[HSE06] ZnAl2O4 spinel [Fd-3m], -1.5% biaxial strain in the (001) plane: calculated band gap = 6.09 eV
[DD-r²SCANH] GaAl3N4 [P3m1], +2.4% uniaxial strain along [0001]: calculated band gap = 5.18 eV [measured: Al0.75Ga0.25N (alloy, wurtzite, P63mc): band gap = 5.25 eV (film, 300 K, deep-UV photoluminescence)]